[r2SCAN] orthorhombic TaLaO4: strongest Raman line = 384 cm-1, strongest Raman line percent of area = 12, strongest Raman line efficiency = 130 ×10⁻⁹ per cm per sr, total Raman efficiency = 1100 ×10⁻⁹ per cm per sr, mean electronic permittivity = 4.69; vs experimental value: TaLaO4 (monoclinic P21/c): electronic permittivity 4.63 (ceramic, 300 K, infrared reflectivity fit)
[r2SCAN] beta-MoMgO4: strongest Raman line = 990 cm-1, strongest Raman line percent of area = 16, strongest Raman line efficiency = 89 ×10⁻⁹ per cm per sr, total Raman efficiency = 540 ×10⁻⁹ per cm per sr, mean electronic permittivity = 3.17
[r2SCAN+rVV10 and r2SCAN] ordered Cd0.5Zn0.5Te0.5Se0.5 [#24]: strongest Raman line = 58 cm-1, strongest Raman line percent of area = 34, strongest Raman line efficiency = 390 ×10⁻⁹ per cm per sr, total Raman efficiency = 1200 ×10⁻⁹ per cm per sr, mean electronic permittivity = 7.19
[r2SCAN] ZnBeS2 [Pna21]: strongest Raman line = 320 cm-1, strongest Raman line percent of area = 33, strongest Raman line efficiency = 79 ×10⁻⁹ per cm per sr, total Raman efficiency = 240 ×10⁻⁹ per cm per sr, mean electronic permittivity = 5.22
[r2SCAN] ZrBaO3 [#140]: strongest Raman line = 101 cm-1, strongest Raman line percent of area = 30, strongest Raman line efficiency = 1.4 ×10⁻⁹ per cm per sr, total Raman efficiency = 4.7 ×10⁻⁹ per cm per sr, mean electronic permittivity = 4.48; vs experimental value: ZrBaO3 (Pm-3m): electronic permittivity 4
[r2SCAN] KLiYF5 [P21/c]: strongest Raman line = 435 cm-1, strongest Raman line percent of area = 19, strongest Raman line efficiency = 5.2 ×10⁻⁹ per cm per sr, total Raman efficiency = 28 ×10⁻⁹ per cm per sr, mean electronic permittivity = 2.14
[r2SCAN] CdCuAgSiS4 [#82]: strongest Raman line = 384 cm-1, strongest Raman line percent of area = 28, strongest Raman line efficiency = 1300 ×10⁻⁹ per cm per sr, total Raman efficiency = 4600 ×10⁻⁹ per cm per sr, mean electronic permittivity = 6.46
[r2SCAN] BaNb2O3(PO4)2 [R-3c]: strongest Raman line = 318 cm-1, strongest Raman line percent of area = 20, strongest Raman line efficiency = 230 ×10⁻⁹ per cm per sr, total Raman efficiency = 1200 ×10⁻⁹ per cm per sr, mean electronic permittivity = 3.80
[r2SCAN] BeP2 [#92]: strongest Raman line = 424 cm-1, strongest Raman line percent of area = 32, strongest Raman line efficiency = 1700 ×10⁻⁹ per cm per sr, total Raman efficiency = 5300 ×10⁻⁹ per cm per sr, mean electronic permittivity = 8.46
[r2SCAN] ZrCaGe2O7 [#5]: strongest Raman line = 532 cm-1, strongest Raman line percent of area = 15, strongest Raman line efficiency = 47 ×10⁻⁹ per cm per sr, total Raman efficiency = 320 ×10⁻⁹ per cm per sr, mean electronic permittivity = 3.42
[r2SCAN] Co2HfAl [Fm-3m]: strongest Raman line = 223 cm-1
[r2SCAN] NiMgCaH4 [#198]: strongest Raman line = 51 cm-1, strongest Raman line percent of area = 36, strongest Raman line efficiency = 4000 ×10⁻⁹ per cm per sr, total Raman efficiency = 11000 ×10⁻⁹ per cm per sr, mean electronic permittivity = 6.48
[r2SCAN] Sn4Sr4O11 [#1]: strongest Raman line = 507 cm-1, strongest Raman line percent of area = 20, strongest Raman line efficiency = 7900 ×10⁻⁹ per cm per sr, total Raman efficiency = 40000 ×10⁻⁹ per cm per sr, mean electronic permittivity = 5.06
[r2SCAN] LuYO2(O2) [Cm]: strongest Raman line = 909 cm-1, strongest Raman line percent of area = 59, strongest Raman line efficiency = 540 ×10⁻⁹ per cm per sr, total Raman efficiency = 910 ×10⁻⁹ per cm per sr, mean electronic permittivity = 3.92
[r2SCAN] Heusler Ni2ZrGa [Fm-3m]: strongest Raman line = 74 cm-1
[r2SCAN] Ti4BaO9 [#59]: strongest Raman line = 123 cm-1, strongest Raman line percent of area = 19, strongest Raman line efficiency = 1000 ×10⁻⁹ per cm per sr, total Raman efficiency = 5300 ×10⁻⁹ per cm per sr, mean electronic permittivity = 5.21
[r2SCAN+rVV10 and r2SCAN] monoclinic SiAs: strongest Raman line = 166 cm-1, strongest Raman line percent of area = 30, strongest Raman line efficiency = 4200 ×10⁻⁹ per cm per sr, total Raman efficiency = 14000 ×10⁻⁹ per cm per sr, mean electronic permittivity = 9.47
[r2SCAN] Ga5P3Te2S [#25]: strongest Raman line = 104 cm-1, strongest Raman line percent of area = 38, strongest Raman line efficiency = 5000 ×10⁻⁹ per cm per sr, total Raman efficiency = 13000 ×10⁻⁹ per cm per sr, mean electronic permittivity = 9.14
[r2SCAN] ordered ZnW0.5Mo0.5N2 [#187]: strongest Raman line = 501 cm-1, strongest Raman line percent of area = 52, strongest Raman line efficiency = 2400 ×10⁻⁹ per cm per sr, total Raman efficiency = 4700 ×10⁻⁹ per cm per sr, mean electronic permittivity = 12.74
[r2SCAN] MgScO(BO3) [Pmc21]: strongest Raman line = 672 cm-1, strongest Raman line percent of area = 7, strongest Raman line efficiency = 10 ×10⁻⁹ per cm per sr, total Raman efficiency = 140 ×10⁻⁹ per cm per sr, mean electronic permittivity = 3.30
[r2SCAN+rVV10 and r2SCAN] wurtzite AlSb [P63mc]: strongest Raman line = 316 cm-1, strongest Raman line percent of area = 44, strongest Raman line efficiency = 420 ×10⁻⁹ per cm per sr, total Raman efficiency = 960 ×10⁻⁹ per cm per sr, mean electronic permittivity = 10.00; vs experimental value: AlSb (F-43m): electronic permittivity 10.2 (optical dielectric constant)